Simulation summary

Experiment gives GaS6Y3 (Cmc21) a band gap of 2.88 eV (powder, optical absorption edge). r2SCAN+rVV10 predicts that GaS6Y3 in Cmc2_1 has a theoretical electronic band gap of 2.4 eV.
Experimentally, Ca2Nb2O7 (phase not stated) has a band gap of 4.3 eV (powder). r2SCANh gives Ca2Nb2O7 in Cmcm a theoretical electronic band gap of 3.5 eV.
Experiment gives Te2W (1T', 6-layer polytype) a band gap of 0.06 eV (quantum spin Hall monolayer on bilayer graphene/6H-SiC, ARPES). G0W0 with spin-orbit coupling gives 2H-Te2W a theoretical electronic band gap of 1.0 eV.
G0W0 with spin-orbit coupling predicts that Sc2SnTe4 in C2/m has a theoretical electronic band gap of 0.6 eV.
HSE06 predicts that CuGaMg2Se4 in I-42m has a theoretical electronic band gap of 2.2 eV.
HSE06 predicts that Cu2O5Sr2 in Pbam has a theoretical electronic band gap of 0.5 eV.
HSE06 predicts that InAsSe in C2/m has a theoretical electronic band gap of 0.8 eV.
As measured, CdS4Tm2 (Fd-3m) has a band gap of 2.4 eV (spinel). HSE06 predicts that CdS4Tm2 in Fd-3m (remark: 4f levels left out) has a theoretical electronic band gap of 2.1 eV.